Computed values

Calculations on C<sub>10</sub>H<sub>10</sub>Cl<sub>4</sub>N<sub>2</sub>Pt (C2/m) (at a pressure of 1.5 GPa) with rVV10 (remark: doubtful) yield a hole conductivity effective mass (directional harmonic mean) of 4.058 mₑ. Calculations on ZnSnSb2 (I-42d) (-1.5% uniaxial strain along [100]) with PET-OMat-S (machine-learned potential) yield an elastic strain energy of 0.765 meV atom⁻¹ and a uniaxial stress (tension positive) of -0.489 GPa. With DFT (PBEsol), we obtain for VFe6Ir (P4/mmm) (remark: doubtful) an average volume per atom of 11.7 A^3/atom. With hybrid DFT (HSE06), we obtain for Na<sub>3</sub>LiSe<sub>4</sub> (Amm2) a calculated band gap of 2.33 eV. With DFT (PBEsol), we obtain for Mn<sub>2</sub>Fe<sub>3</sub>Ni<sub>2</sub> (I4mm) (remark: doubtful) a length of lattice vector a of 2.435 Å, a length of lattice vector c of 24.60 Å, a theoretical density of 8.989 g/cc, an average distance from each atom to its closest neighbor of 2.425 Å, a shortest Ni–X distance (X in the first shell) of 2.435 Å and a maximum first-shell bond length around nickel of 2.482 Å. With DFT (r2SCAN), we obtain for Cu<sub>3</sub>Au<sub>2</sub>AgPb<sub>2</sub> (Amm2) a theoretical density of 12.11 g/cc, an average distance from each atom to its closest neighbor of 2.666 Å, a length of lattice vector a of 3.770 Å, a b-axis length of 6.454 Å, a length of lattice vector c of 12.47 Å and a mean first-shell distance at the Cu site of 2.724 Å. With DFT (PBEsol), we obtain for Cs2HfClBr5 (I4mm) (remark: doubtful) a hole conductivity effective mass (directional harmonic mean) of 1.198 mₑ. With HISS, we obtain for NiAl<sub>2</sub>S<sub>4</sub> (C2/m) a magnetic moment per atom of 0.00 μ_B/atom. Calculations on Yb<sub>2</sub>AgAuIn<sub>4</sub> (Amm2) (uniaxial [010] strain of +1.5%) with DFT (r2SCAN) yield a length of lattice vector a of 7.447 Å, a b-axis length of 4.670 Å, a length of lattice vector c of 10.79 Å, a theoretical density of 9.825 g/cc, an average distance from each atom to its closest neighbor of 2.896 Å and a shortest Ag–X distance (X in the first shell) of 2.827 Å. Calculations on C10H6S2 (P-1) with DFT (LDA) (remark: doubtful) yield a hole conductivity effective mass (directional harmonic mean) of 3.923 mₑ. With rVV10, we obtain for C<sub>12</sub>H<sub>10</sub>Cl<sub>2</sub>HgN<sub>2</sub>O<sub>4</sub> (P-1) an average volume per atom of 11.1 A^3/atom. In the lab, it shows a volume of 11.63 Å³/atom (298 K, diffraction). Calculations on Sc<sub>2</sub>Ag (I4/mmm) with MACE-MPA-0 (machine-learned potential) yield a C<sub>44</sub> of 45.61 GPa, a Poisson's ratio from the Hill-averaged bulk and shear moduli of 0.290, a longitudinal sound speed in the polycrystalline material of 4.283 km s⁻¹, a polycrystalline transverse sound velocity of 2.330 km s⁻¹ and a Θ<sub>D</sub> (elastic) of 274.8 K. With hybrid DFT (HSE06), we obtain for strontium manganite (R-3c) (remark: not the ground state) a calculated band gap of 0.63 eV. In the lab, SrMnO3 (4H hexagonal perovskite, P63/mmc) shows a band gap of 2.5 eV (film, UV-Vis transmission). With DFT (LDA), we obtain for MnPd (P4/mmm) (biaxially strained by +2% in the (001) plane) (remark: not the ground state; doubtful) an elastic strain energy of 3.787 meV atom⁻¹. With OFR2, we obtain for Ba<sub>2</sub>YZrO<sub>6</sub> (C2/m) ((010)-plane biaxial strain: +2.25%, cell clamped out of plane) a density of states N(E) averaged over approximately E<sub>F</sub> ± 0.2 eV of 0.967 states/eV per atom. Calculations on InGa<sub>3</sub>Al<sub>4</sub>N<sub>2</sub>P<sub>6</sub> (Cm) with MACE-MPA-0+D3(BJ) (machine-learned potential) yield a formation energy of -0.33 eV per atom.